r2SCAN+rVV10 run on Sn₂CdGeSeSTe₂ (space group Pm, monoclinic), 1/1 superlattice finished: mass per unit volume = 5.946 g cm⁻³, nearest-neighbor distance averaged over all atoms = 2.769 Å, lattice parameter a = 4.337 Å, lattice parameter b = 4.173 Å, lattice parameter c = 12.18 Å, β (conventional cell) = 92.82 °
TASK run on NbS₂H, two-dimensional (2D) nanosheet, bilayer, 0° twist, S atop S finished: computed Eg = 2.66 eV
r2SCAN meta-GGA run on ZnCd₅Se₂Te₄ (space group P3m1, trigonal) finished: harmonic average of the effective mass of holes over crystal directions = 0.275 mₑ
r2SCAN meta-GGA run on Ba₂AlGaSn₂H₂ (space group P3m1, trigonal), 1/1 superlattice finished: electron effective mass m* = 0.08 mₑ
PBE0@PBE run on NaLiB₂C₂ (space group P-6m2, hexagonal), 4/4 superlattice finished: computed Eg = 2.37 eV
DFT (PBEsol) run on RbBrCl₂ (space group R-3m, rhombohedral) finished: formation energy = -1.16 eV atom⁻¹ [experiment: RbBrCl2 (phase not stated): formation enthalpy -116.2 kcal/mol, or -1.26 eV/atom (298 K)]
HSE06 hybrid DFT run on SmScAs₂ (space group R-3m, rhombohedral) finished: DOS within ~0.4 eV of EF = 0.141 states/eV per atom, electron spin polarization in an energy window around EF = 50.17 %, maximum site-projected spin moment = 4.980 Bohr magnetons
r2SCAN+D3(BJ) run on Mg₂Ag₂AsP (space group P4/nmm, tetragonal), 4/4 superlattice finished: computed Eg = 0.00 eV
r2SCAN meta-GGA run on CoNi (space group P4/nmm), 4 + 4 superlattice finished: DOS within ~0.4 eV of EF = 0.962 states/eV per atom, electron spin polarization in an energy window around EF = -73.38 %, maximum site-projected spin moment = 1.952 Bohr magnetons [experiment: CoNi (alloy, Fm-3m): ordered moment 1.8 μB (for Co, neutron diffuse scattering)]
WC run on L12 NbCo₃ finished: computed Eg = 0.00 eV
vdW-DF2 run on HfTiCo₂B₆ (space group Amm2, orthorhombic), 1/1 superlattice finished: volume per atom = 9.1 Å³/atom
DFT-LDA run on NbPd₄ (space group I4/m, tetragonal) finished: DOS within ~0.4 eV of EF = 0.808 states/eV per atom
MACE-MPA-0 (machine-learned potential) run on CuAgSc₂S₄ (space group I-4, tetragonal), 1/1 superlattice finished: volume per atom = 23.0 Å³/atom
DFT (PBEsol) run on FeCoRuGe (space group F-43m, cubic), 1/1 superlattice finished: DOS within ~0.4 eV of EF = 0.839 states/eV per atom, electron spin polarization in an energy window around EF = -49.68 %, arithmetic mean of the Voigt and Reuss shear moduli = 81.31 GPa, isotropic Young's modulus in the Voigt–Reuss–Hill (VRH) scheme = 218.1 GPa, highest Γ-point phonon frequency of the simulation cell = 243.5 cm^-1, maximum site-projected spin moment = 2.870 Bohr magnetons
TM run on RuC2 (space group Pmmn) (remark: doubtful: it relaxed to a cell whose proportions differ from the given one's by over 8%) finished: DOS within ~0.4 eV of EF = 0.374 states/eV per atom
PBEsol+SOC run on FeCoZnSi (space group Pmma, orthorhombic), 2/2 superlattice finished: DOS within ~0.4 eV of EF = 0.745 states/eV per atom, maximum site-projected spin moment = 0.485 Bohr magnetons, maximum absolute m_orb over all atomic sites = 0.026 Bohr magnetons
WC run on V₅Pd (space group P4/mmm, tetragonal) finished: reflectance R at λ = 589 nm = 59.83 %, refractive index at 589 nm = 3.289, extinction coefficient k at 589 nm = 3.789, refractive index at 193 nm = 1.008, extinction coefficient k at 193 nm = 2.352
MACE-MPA-0 (machine-learned potential) run on Ni₆SiGe (space group R-3m, rhombohedral), 2/2 superlattice finished: formation energy = -0.36 eV atom⁻¹
MGGAC run on Cu₂SnBi (space group P-6m2, hexagonal) finished: computed Eg = 0.00 eV
DFT (PBEsol) run on PbFCl-type BaFI finished: electron effective mass m* = 0.46 mₑ
rMS-RPBEl run on BeCu₂SiSe₂S₂ (space group Amm2, orthorhombic), 1/1 superlattice (remark: doubtful: it includes the strain energy of another functional's geometry) finished: formation energy = -0.35 eV atom⁻¹
rev-vdW-DF2 run on TiPt₂S₆ (space group R-3, rhombohedral) finished: formation energy = -0.74 eV atom⁻¹
DFT (PBEsol) run on Sc₂MnFeCoAl (space group P2₁/m, monoclinic), 1/1 superlattice finished: total magnetic moment per atom = 0.43 μB/atom
r2SCAN meta-GGA run on CrC (chromium monocarbide) (space group P6₃/mmc, hexagonal) finished: formation energy = 0.12 eV atom⁻¹